Mg3Fe2Si3O12 garnet: calculated and measured properties

Volume: calculated: r²SCAN+U 9.93 Å³/atom | expt.: 9.45 Å³/atom (diffraction); 9.98 Å³/atom (diffraction)